Calculated properties

calcite LuBO3 (No. 167)
functional: PBEsol, fully quasi-harmonic
full-QHA α_V/3 at 300 K (PBEsol): 3.6 ppm/°C
lab value: linear thermal expansion coefficient -0.33 10⁻⁶/K (in the basal plane, 293 K, high-temperature powder XRD)

Na3AuS2 (No. 167)
functional: HSE06
theoretical VBM–CBM gap: 3.45 eV

GdPd3 (No. 221)
functional: PBE
ρ: 11.08 g/cm³
decomposition energy ΔE_d (compound minus competing phases): -150 meV per atom
cohesive energy of the solid: 4.55 eV/atom
DOS at the Fermi level: 0.34 per eV per atom

BaIr3ZnAl4 (No. 63)
functional: PBEsol
net magnetization: 0.00 μB/atom

PbSn3O8 (No. 65)
functional: DD-r²SCANH with spin-orbit coupling
offset of the lowest direct gap above the band gap computed with DD-r²SCANH: 0.00 eV

SbSCl7 (P-1)
functional: r²SCAN+D4
average volume per atom: 28.7 A^3/atom

LaCd3As3 (No. 194)
functional: HSE06
theoretical smallest valence-to-conduction band separation at the same k-point: 0.88 eV

TlRaO2Br (No. 63)
functional: r²SCAN+rVV10
enthalpy of formation: -1.68 eV/atom

CsRb2AuGe4 (Pmmn)
functional: r²SCAN+rVV10
net magnetization: 0.00 μB/atom

NbV2O6 (No. 12)
functional: r2SCAN
maximum local moment m_max: 1.19 Bohr magnetons
magnetisation μ_0M: 0.37 T
absolute value of the spin polarization at E_F: 100 %
energy of the lowest non-ferromagnetic order relative to the ferromagnetic state: 21 meV per magnetic atom

rutile-type VF2
functional: r²SCAN+U+rVV10
enthalpy of formation: -3.00 eV/atom

RbNaSeO3 (No. 186)
functional: PBE
net magnetization: 0.00 μB/atom

Cs2PdO2 (No. 12), spin-paired calculation
functional: r²SCAN+rVV10
average volume per atom: 20.8 A^3/atom

BaTh2Se5 (I4/mcm)
functional: HSE06+D3
net magnetization: 0.00 μB/atom

ZrPd3 (No. 194)
functional: r2SCAN
average volume per atom: 16.0 A^3/atom

InWO3F3 (No. 146)
functional: G0W0 from r²SCAN, before the exciton
theoretical G0W0 band gap without excitonic effects: 6.55 eV